Simulation summary

According to r²SCAN, Mn2FeAl5 (Amm2) (remark: doubtful: it includes the strain energy of another functional's geometry) has a formation energy of -0.2 eV per atom. According to HSE, Sn3WSe8 (R-3m, No. 166) (remark: doubtful: it includes the strain energy of another functional's geometry) has a formation energy of -0.3 eV per atom. At the LDA level, TaSn2S2Se4 (Cm, No. 8) shows a volume per atom of 24 Å³/atom. According to LDA, Ag4Cl2IBr (Fmm2, No. 42) (remark: doubtful: it includes the strain energy of another functional's geometry) has a total-energy difference E − E(ordered I-4) of 2.141 meV per atom. According to r²SCAN, Mg3ZnSe3Te (Pm, No. 6) has a formation energy of -1.2 eV per atom. According to r²SCAN, V7Rh6 (R-3m, No. 166) (remark: doubtful) has a volume per atom of 14 Å³/atom. According to HSE, cubic double perovskite strontium aluminum tantalate has a theoretical band gap E_g of 5.2 eV. At the GGA-PBEsol level, Sc3GeN (Pm-3m, No. 221) (at 6 GPa) shows a density of states within about 0.2 eV of the Fermi energy of 0.532 states/eV per atom. At the r²SCAN level, PtNi7 (P-6m2) (+1.2% biaxial strain in the (0001) plane) (remark: doubtful) shows a total energy per atom referenced to zero strain of 3.734 meV per atom. At the GGA-PBEsol level, L12 TiCo3 (Pm-3m, No. 221) (uniaxial strain ∥ [111]: +1.6%) shows a volume per atom of 11 Å³/atom. Measurements on unstrained TiCo3 (Pm-3m) find a volume of 11.38 Å³/atom (diffraction). At the r²SCAN level, Ga2BPAs2 (Imm2, No. 44) shows a mass per unit volume of 4.935 g cm⁻³, a ⟨d_NN⟩ of 2.184 Å, a lattice parameter along the a axis of 3.696 Å, a unit-cell parameter b of 11.24 Å, a c of 5.362 Å and a mean distance between the boron site and the 4 closest atoms of 2.110 Å. At the LDA level, SnI3 (R-3, No. 148) shows a volume per atom of 42 Å³/atom. According to optB88-vdW, ZnSnBi2 (Pmmn) (remark: doubtful: it includes the strain energy of another functional's geometry) has a formation energy of 0.2 eV per atom. According to PET-MAD-S 1.6 (machine-learned potential), Sc2Ag2Cu2InSn (P-4m2) has a lowest ω_opt(Γ) (< 0 if imaginary) of 35.71 cm^-1. According to HSEsol, a sheet of BiSbTe3 (+2% uniaxial strain along the shortest lattice vector) has a theoretical band gap E_g of 1.0 eV. According to rev-vdW-DF2, Sn3Se2Te (P-3m1) (started as P-3m1) has a formation energy of -0.4 eV per atom.